tetragonal CuCsBr3 [I4/mmm, tetragonal] | PET-OMat-S (machine-learned potential) | shear modulus (VRH average): 4.55 GPa | Young's modulus (Voigt–Reuss–Hill average): 11.94 GPa | second-order elastic constant C11: 21.99 GPa | second-order elastic constant C12: 7.55 GPa | second-order elastic constant C13: 4.64 GPa | second-order elastic constant C33: 18.49 GPa
Hg2CuTi-type CoMn2Ge, +3.6% [110] uniaxial strain | PBEsol+SOC (remark: doubtful) | electronic density of states near the Fermi level (within about 0.2 eV): 0.801 states/eV per atom | maximum site-projected spin moment: 2.661 μB | largest magnitude of the atomic orbital moment μL: 0.031 μB
LuYTl6 [P4/mmm], +4.5% shear strain between [100] and [001] | PBEsol | calculated band gap: 0.0 eV
rhombohedral La2Te2S [R-3m, rhombohedral], under biaxial strain of +3% in the (0001) plane | PBE0-1/3 | calculated band gap: 3.0 eV
Y2ZnHfO6 [C2/m] | SevenNet-l3i5+D3(BJ) (machine-learned potential) | average volume per atom: 13 Å3/atom
cubic Al4LaCa [F-43m, cubic] | PBEsol | average volume per atom: 21 Å3/atom
orthorhombic Ni4In [Immm, orthorhombic], spin polarization neglected | PBEsol | average volume per atom: 12 Å3/atom
rhombohedral MnSn2Te4 [R-3m, rhombohedral], at the lattice parameters of Ge2MnTe4 | vdW-DF-cx | magnetization M: 0.5 μ_B/atom
monoclinic ordered Ga0.5Al1.5NAs [Cm, monoclinic], under biaxial strain of -1% in the (010) plane | PET-MAD-S 1.6 (machine-learned potential) | E(ε) − E(0): 2.095 meV/atom | mean biaxial stress (tension positive): -2.135 GPa
D03 AlFe3, under biaxial strain of +2% in the (111) plane | r2SCAN (remark: doubtful) | orbital moment of the most magnetic element: 0.048 μB | E(ε) − E(0): 6.500 meV/atom | mean biaxial stress (tension positive): 5.066 GPa
triclinic Mo2Ag2O7, under biaxial strain of +2% in the (100) plane | r2SCANh | calculated Eg (direct): 3.161 eV [measured: unstrained Mo2Ag2O7 (P-1): smallest direct gap = 2.71 eV (diffuse reflectance)]
orthorhombic HfTe5 [Cmcm, orthorhombic] | HSE06 | calculated band gap: 0.0 eV [measured: band gap = 0.01 eV (single crystal, 4.2 K, magneto-infrared Landau level spectroscopy)]